DFT results

Formula	Symmetry	Case	expt.	Method	Remark	Result
NaTaN2	No. 166	lattice parameters set to CuTaN2 values	-	r2SCAN	-	m_e* 0.80 mₑ
AgCuNiSn	No. 160	10 GPa	-	r2SCAN	-	unit-cell edge length a 4.281 Å; c lattice constant 21.39 Å; mass density 10.23 g/cc; mean nearest-neighbour (NN) spacing 2.525 Å; shortest Sn–X distance (X in the first shell) 2.469 Å; maximum distance from Sn to its first-shell neighbors 3.121 Å
BC8 C	-	-	C (phase not stated): band gap 5.5 eV (293 K, insulating carbon)	PBE0@PBE	-	calculated VBM–CBM gap 4.2 eV
Ga2AlNAs2	No. 119	-	-	PBE+D4	-	cell volume per atom 19 Å³ per atom
Ta3Nb3Pb2	No. 155	-	-	PBEsol	-	enthalpy of formation 0.2 eV/atom
TaMoO4	No. 113	-	-	PET-OMat-S (machine-learned potential)	doubtful: it relaxed to a cell whose proportions differ from the given one's by over 8%	lowest optical-branch frequency at the BZ center (negative for an imaginary mode) 125.8 cm^-1
CoAg2Al5	No. 164	-0.8% uniaxial strain parallel to [0001]	-	MS2	-	D(E) averaged from about 0.2 eV below to about 0.2 eV above E_F 0.397 states/eV per atom; electron spin polarization in an energy window around E_F -16.11 %; maximum atom-resolved spin moment 1.109 Bohr magnetons
LiCuO2	No. 12	-	-	optB88-vdW	without LO-TO splitting	highest-frequency Γ mode without LO–TO splitting 611 cm^-1
InSbSeTe2	-	nanosheet, lattice parameters set to BiSbSeTe2 values	-	rSCAN	doubtful	conduction band minimum below the vacuum level 4.5 eV
NiAg	R-3m	+1.5% uniaxial strain along [0001], other dimensions held	-	EAM (force field)	-	energy relative to the unstrained structure 2.002 meV/atom; σ (uniaxial, tension positive) 2.920 GPa
ZnGeN2	No. 187	-	-	r²SCAN+D3(BJ)	-	enthalpy of formation 0.6 eV/atom
NiNbMo2	No. 225	-	-	r2SCAN	-	lowest optical-branch frequency at the BZ center (negative for an imaginary mode) 103.4 cm^-1
CuScSiO4	No. 24	3 GPa	-	r2SCAN	-	unit-cell edge length a 7.653 Å; cell parameter along the b axis 6.741 Å; c lattice constant 6.087 Å; mass density 4.243 g/cc; mean nearest-neighbour (NN) spacing 1.741 Å; average nearest-neighbor distance at the 4-coordinate Sc site 2.052 Å
InAlPAs	No. 6	-	-	PBEsol	-	mass density 4.279 g/cc; mean nearest-neighbour (NN) spacing 2.447 Å; unit-cell edge length a 7.067 Å; cell parameter along the b axis 4.080 Å; c lattice constant 7.071 Å; lattice parameter β (conventional cell) 109.5 degrees
MnIrIn2	No. 225	3 GPa	-	PBE	-	magnetic moment 1.0 μB per atom
Ca2TiSbO6	No. 123	-	-	PBE	-	cell volume per atom 13 Å³ per atom
Nb2CN	No. 12	ε_biax = -4.5% in the (001) plane	-	PBE	-	maximum distance from N to its first-shell neighbors 2.325 Å; ε_zz (z normal to the (001) plane) 3.381 %
Hf2ZrVO8	No. 25	-	-	revTPSS	doubtful: it includes the strain energy of another functional's geometry	enthalpy of formation -3.1 eV/atom
Ru2Co2NiSi10	No. 160	+1.5% uniaxial strain parallel to [0001]	-	AM05	-	D(E) averaged from about 0.4 eV below to about 0.4 eV above E_F 0.354 states/eV per atom
Ti10CrSb5	No. 97	-	-	PBE	-	enthalpy of formation -0.4 eV/atom
InGaAlSb3	No. 44	-	-	LDA	-	calculated smallest valence-to-conduction band gap at the same k-point 0.287 eV
PbRuO4	Cmmm	at 4 GPa	-	PBE	-	unit-cell edge length a 6.799 Å; cell parameter along the b axis 6.813 Å; c lattice constant 3.270 Å; mass density 8.162 g/cc; mean nearest-neighbour (NN) spacing 2.013 Å; shortest Pb–X distance (X in the first shell) 2.181 Å
Fe3RhN	No. 221	-	-	WC	-	D(E) averaged from about 0.2 eV below to about 0.2 eV above E_F 1.224 states/eV per atom; electron spin polarization in an energy window around E_F -3.97 %; maximum atom-resolved spin moment 2.028 Bohr magnetons
Ni2SnBi	No. 187	-	-	PBEsol	-	c-axis resistivity–mean free path product 15.90 10⁻¹⁶ Ω m²
MnGeO3 ilmenite	-	-1.2% uniaxial strain parallel to [0001]	unstrained MnGeO3 (Pbca): volume 12.07 Å³/atom (diffraction)	SevenNet-l3i5 (machine-learned potential)	-	cell volume per atom 11 Å³ per atom
Ge2Bi3SbTe8	-	nanosheet, -1.5% in-plane biaxial strain	-	r2SCAN	-	conduction band minimum below the vacuum level 3.9 eV
ScAlN2	No. 166	-	-	LDA	-	calculated smallest valence-to-conduction band gap at the same k-point 1.419 eV
YScO3	P63/mmc	-1.2% biaxial strain in the (10-10) plane	-	PBE	-	calculated smallest valence-to-conduction band gap at the same k-point 3.285 eV
Y2GeSiO7	No. 8	ε_biax = -1% in the (010) plane	-	r2SCAN	-	hole effective mass m_h* harmonically averaged over directions 3.211 mₑ
SnSb2Te4	No. 166	-3.6% uniaxial strain parallel to [11-20]	unstrained SnSb2Te4 (trigonal layered R-3m): a = 4.304, c = 41.739 Å (300 K, hexagonal setting, powder X-ray diffraction); unstrained SnSb2Te4 (trigonal, R-3m): density 6.493 g/cm³ (calculated from lattice parameters)	rev-vdW-DF2	-	c lattice constant 42.15 Å; mass density 6.426 g/cc; mean nearest-neighbour (NN) spacing 3.062 Å; shortest Te–X distance (X in the first shell) 3.004 Å; maximum distance from Te to its first-shell neighbors 3.194 Å; strain averaged over the two transverse directions 1.157 %
CoCu	No. 187	-	-	r²SCAN+rVV10	-	cell volume per atom 11 Å³ per atom
CSi2	No. 156	-	-	BLYP	doubtful: it includes the strain energy of another functional's geometry	enthalpy of formation 0.7 eV/atom